DFT results

| formula | space group | method | V/N [A^3/atom] | observed |
|---|---|---|---|---|
| As3GeW2 | P-4m2 | r2SCAN | 16.9 | - |
| Cs2CrO4 | Pnma | r2SCAN | 21.3 | volume 20.71 Å³/atom (diffraction) |
| MgNiP | Pnma | r2SCAN | 13.4 | - |
| O8SeTe3 | P-1 | r2SCAN+rVV10 | 14.6 | volume 14.64 Å³/atom (diffraction) |
| AlLuO3 perovskite | - | r2SCAN | 9.9 | - |
| Cu2ErGa2 | I4/mmm | r2SCAN | 16.6 | - |
| LiO3Sb | R3c | r2SCAN | 10.2 | LiO3Sb (Pnna): volume 10.78 Å³/atom (diffraction) |
| inverse spinel In2MgO4 | P4_122 | r2SCAN | 12.5 | - |
| Ac5GeTe4 | I4/m | r2SCAN+rVV10 | 36.8 | - |
| Br12La7P | R-3 | r2SCAN+rVV10 | 34.3 | - |
| Be4MgNi5 | P4/mmm | r2SCAN | 9.6 | - |
| LaOPZn | P4/nmm | r2SCAN | 18.1 | - |
| CNb3Si | Cmcm | r2SCAN+rVV10 | 14.3 | - |
| chalcopyrite AgInTe2 | - | r2SCAN+rVV10 | 33.4 | volume 33.02 Å³/atom (diffraction) |
| AgGaSe3Zn | Cm | r2SCAN | 24.2 | - |
| GeLi2MgO4 | Pmn2_1 | r2SCAN | 10.8 | - |
| In2TeSe | P-6m2 | r2SCAN+rVV10 | 32.5 | - |
| SSb2Sn2Te4 | P-3m1 | HSE06 | 31.6 | - |
| K3Na(SO4)2 | P-3m1 | r2SCAN+rVV10 | 14.1 | volume 14.59 Å³/atom (diffraction) |
| K2P3Pd4 | I-4m2 | r2SCAN | 19.0 | - |
| CaNi2Si2 | I4/mmm | r2SCAN | 15.1 | - |
| CaO6SrTi2 | Pmc2_1 | HSE06 | 11.5 | - |
| TiCo7 | Fm-3m | r2SCAN | 11.3 | - |
| CoDySn | Pnma | r2SCAN | 20.9 | volume 20.26 Å³/atom (diffraction) |
| Ba4O9Ta2 | P-3c1 | r2SCAN | 17.3 | Ba4O9Ta2 (P63/m): volume 17.83 Å³/atom (diffraction) |
| Bi8La10O27 | P1 | r2SCAN | 18.2 | - |
| Rh4Ru | R-3m | r2SCAN | 13.7 | - |
| GeInO3 | P-31m | HSEsol | 14.3 | - |
| NiRh3 | P6_3/mmc | r2SCAN | 13.2 | - |
| AlC2Nb3 | P6_3/mmc | rev-vdW-DF2 | 13.4 | - |
| Ni12P7Sc2 | P-6 | r2SCAN | 11.7 | volume 12.03 Å³/atom (diffraction) |
| YCo2Ge2 | I4/mmm | PBEsol | 15.2 | - |